First-principles data

A Ni$_{\mathrm{Co}}$ center in tetragonal RhCoAl$_2$ (space group #123) (with 25% nickel) was studied in GGA-PBE, where its N(E) within ~0.4 eV of E$_F$ equals 0.384 states/eV per atom, its degree of spin polarisation around E$_F$ equals 8.79 %, its total spin moment m$_s$ of the cell equals 1.018 μ_B and its largest local spin magnetic moment μ$_{spin}$ equals 0.455 μ_B. Within r2SCAN meta-GGA, tetragonal MgMnGe (space group #129) is found to have a calculated VBM–CBM gap of 0.00 eV. Within PBE0+D3(BJ), tetragonal LaYAl$_2$O$_6$ (space group #123) is found to have a calculated VBM–CBM gap of 5.30 eV. rock-salt PbSe (space group #225) was studied in GGA-PBE, where its a-axis length equals 6.208 angstrom, its theoretical density equals 7.944 g/cm³, its mean nearest-neighbor separation equals 3.104 angstrom and its shortest interatomic distance d$_{min}$ equals 3.104 angstrom. In experiments on it, a = 6.124 Å (cubic, 299 K) and the density is 8.1 g/cm³ (300 K). A neutral Ag vacancy in AgReO4 (space group I41/a) (48-atom cell) was studied in r2SCAN meta-GGA, where its total spin moment m$_s$ of the cell equals 1 μ_B and its largest local spin magnetic moment μ$_{spin}$ equals 0.114 μ_B. ZnCdO2 (space group P4/mmm) was studied in rSCAN (remark: doubtful: it includes the strain energy of another functional's geometry), where its mixing enthalpy with respect to Fm$\bar{3}$m CdO and Fm$\bar{3}$m ZnO equals 117.0 meV/atom. Within GGA-PBE, cubic BN is found to have an a-axis length of 3.623 angstrom, a theoretical density of 3.466 g/cm³, a mean nearest-neighbor separation of 1.569 angstrom and a mean nearest-neighbour (NN) distance of nitrogen for a coordination number of 4 of 1.569 angstrom. In the lab, BN (F-43m) shows a = 3.615 Å (zinc blende, high-pressure form) and a density of 3.5 g/cm³ (cubic, approximate). Within r2SCAN meta-GGA, the (0 0 1) gamma-TaNO surface (19.2 Å thick film) is found to have a calculated VBM–CBM gap of 1.99 eV. Experimentally, bulk TaNO (C2/m) has an optical gap of 2.15 eV (roughly, at an unstated temperature). Within rSCAN, a (1 1 0)-oriented surface of sylvite (KCl) (6.6 Å thick film) is found to have an ionization potential (IP) of 5.98 eV. In experiments on KCl (Fm-3m), the ionisation energy is 8.72 eV (photoelectric threshold). The (100) surface of Al3In (space group I4/mmm) (8.4 Å film) was studied in DFT-LDA, where its calculated VBM–CBM gap equals 0.00 eV. A neutral V$_{\mathrm{Ti}}$ center in cubic SrTiO$_3$ (40-atom supercell, referenced to the pure elements) was studied in PET-OMat-S (machine-learned potential), where its E$_{form}$ equals 14.36 eV. A Nb$_{\mathrm{Zr}}$ center (site 1 of 2) in orthorhombic HfZr$_3$O$_8$ (space group #38) (1 out of 6) was studied in SevenNet-l3i5+D3(BJ) (machine-learned potential), where its ΔE$_{sub}$ equals 3.20 eV. A neutral H$_{\mathrm{i}}$ center in osbornite (TiN) (32-atom supercell) was studied in r2SCAN meta-GGA, where its N(E) within ~0.4 eV of E$_F$ equals 0.389 states/eV per atom. the (1 1 0) zinc-blende CdTe surface (space group #216) (11.7 Å thick film) was studied in PBEsol+D3(BJ) (remark: doubtful: it includes the strain energy of another functional's geometry), where its surface formation energy equals 0.49 J/m². Within r2SCAN meta-GGA, an ultrathin sheet of Mg$_4$CaZnCl$_{12}$ is found to have a mixing energy relative to isostructural Mg$_2$CaCl$_6$ and Mg$_2$ZnCl$_6$ sheets of 5.700 meV/atom. The (100) surface of NbNi3 (space group Pmmn) (8.4 Å film) was studied in optB86b-vdW, where its N(E) within ~0.2 eV of E$_F$ equals 0.713 states/eV per atom.